First-principles data

Within r2SCAN meta-GGA, the (010) surface of ZrTiSi2 (Pmc21) (10.3 Å film) is found to have an electron work function of 3.77 eV.

A (0001) slab of Mn3Ir (P63/mmc, No. 194) (6.1 Å slab) was studied in DFT (PBE) (remark: doubtful), where its electron work function equals 5.00 eV.

A (110) slab of CsCl-type MgAg (9.3 Å slab) was studied in DFT (PBEsol), where its electron work function equals 4.03 eV.

The (11-20) surface of HfZrN2 (P-6m2) (7.9 Å film) was studied in DFT (PBEsol), where its electron work function equals 3.87 eV.

A bismuth atom occupying a selenium lattice site (6-fold site) in a sheet of Sb4SSe2Te3 (1 out of 4) was studied in r2SCAN+rVV10 (remark: doubtful), where its electron work function equals 5.30 eV.

Within DFT (PBEsol), a (110) film of WGeSi (about 9 Å thick, with V for the outermost Ge) is found to have an electron work function of 4.95 eV.

Within DFT (PBEsol), a (110) slab of PtAl4 (I4/m, No. 87) (8.8 Å slab) is found to have an electron work function of 4.44 eV.

A (0001)-oriented slab of FeCo2 (slab thickness ca. 12 Å, Miller indices {111} in the underlying cubic lattice, Mn substitution at the outermost Co positions) was studied in DFT (PBE) (remark: doubtful), where its electron work function equals 5.10 eV.

Within DFT (PBEsol), a (110) slab of L10 NiFe (5.2 Å slab) is found to have an electron work function of 4.82 eV.

Within DFT (PBE), a (100)-oriented slab of AlSnN2Br (film thickness ~7 Å, plane indexed on the ordered lattice, Cl replacing the outermost Br atoms) is found to have an electron work function of 5.31 eV.

Within r2SCAN meta-GGA, the (110) surface of B2 MgSc (Pm-3m) (7.6 Å film) is found to have an electron work function of 3.92 eV.

Within DFT (PBE), a (001) slab of fcc metallic silver (12.4 Å slab) is found to have an electron work function of 4.24 eV. Experiment gives it a work function of 4.64 eV (fcc, single crystal, (001) face).

Within DFT-LDA, boron at a substitutional site in a sheet of carbon (3.12% B-doped, at an in-plane biaxial strain of +2%) (remark: doubtful) is found to have an electron work function of 5.42 eV.

A (111) slab of face-centered cubic palladium (11.2 Å slab) was studied in r2SCAN meta-GGA, where its electron work function equals 5.25 eV. Experimentally, it has a work function of 5.55 eV ((111) face).

Within DFT (PBEsol), a (001) slab of ZrTiSi4 (C2/m, No. 12) (21.7 Å slab) is found to have an electron work function of 4.24 eV.

A (111) slab of MnCo3 (Pm-3m, No. 221) (5.9 Å slab) was studied in optB86b-vdW (remark: doubtful), where its electron work function equals 5.31 eV.

Within PBE+D3(BJ), the (10-10) surface of SiC (P63/mmc) (5.0 Å film) is found to have an electron work function of 5.79 eV. Experimentally, SiC (hexagonal (listed as wurtzite), P63mc) has a work function of 4.4 eV.

A (10-10) slab of Sn3PtTe8 (P-3m1, No. 164) (7.4 Å slab) was studied in DFT (PBE), where its electron work function equals 4.80 eV.

Within DFT (PBE), a (11-20) slab of Ti2CN (R-3m, No. 166) (6.1 Å slab) is found to have an electron work function of 3.68 eV.

A (110) slab of CSi4 (C2/m, No. 12) (9.5 Å slab) was studied in DFT-LDA, where its electron work function equals 4.51 eV.

Within DFT (PBE), a (10-10) film of Ru (about 9 Å thick, with Pd for the outermost Ru) is found to have an electron work function of 4.97 eV.

Within r2SCAN+rVV10, a (100) slab of CaAg (Cmcm, No. 63) (8.2 Å slab) is found to have an electron work function of 2.96 eV.

A (010) slab of FeB-type YNi (6.1 Å slab) was studied in DFT (PBE), where its electron work function equals 3.43 eV.

A (100) slab of AlCu (C2/m, No. 12) (12.9 Å slab) was studied in DFT (PBE), where its electron work function equals 4.43 eV.